cubic Na2MgSi (space group F-43m, cubic)
functional: r²SCAN+rVV10
lattice thermal conductivity in its best direction at 300 K by the Boltzmann equation in r2SCAN: 1.94 W/(m K)

cubic Ge3P4 (space group P-43m, cubic)
functional: DD-RSH-CAM with spin-orbit coupling
computed band gap: 0.71 eV

monoclinic Be2Si2As3P (space group C2, monoclinic)
functional: HSE06
computed band gap: 1.60 eV

orthorhombic indium monobromide (space group Cmcm, orthorhombic)
functional: r2SCAN
volume: 32.5 Å³/atom
measured: volume = 32.67 Å³/atom (diffraction)

orthorhombic LiAlGeO4 (space group Imma, orthorhombic)
functional: HSE06
volume: 9.3 Å³/atom
measured: LiAlGeO4 (R-3): volume = 11.98 Å³/atom (diffraction)

orthorhombic strontium metavanadate(100) (space group Pnma, orthorhombic)
functional: r2SCAN
surface energy: 0.60 J/m2

MgTi2N3 (space group C2/m), double counting: following, bands: r2scan, kelvin: 600, wavelength: 5000
functional: r²SCAN+DMFT at 600 K with no U on the anions
paramagnet's gap in DMFT's optics: 0.0 eV
reflectance at 5000 nm by DMFT: 94 %
absorption coefficient at 5000 nm by DMFT: 40.9 per μm
weight of the conductivity under 0.5 eV by DMFT, as a share of the bands': 90 %
solar absorptance of a flat surface by DMFT: 60 %
daylight transmittance of a metal's 10 nm film by DMFT: 70 %

orthorhombic TiNb2B4 (space group Immm, orthorhombic)
functional: r2SCAN
formation energy: -0.95 eV/atom

orthorhombic ZrNbO3N (space group Pca2_1, orthorhombic)
functional: HSE06
computed band gap: 3.07 eV

rhombohedral ZnIn2SnO6 (space group R3, rhombohedral)
functional: r2SCAN
volume: 12.1 Å³/atom

monoclinic Ir2Si3S (space group P2_1, monoclinic)
functional: HSEsol
computed least direct gap: 0.72 eV
density: 9.22 g/cm³

TaNiB2 (space group Pnma), (100) surface, no spin
functional: r2SCAN
surface energy: 3.19 J/m2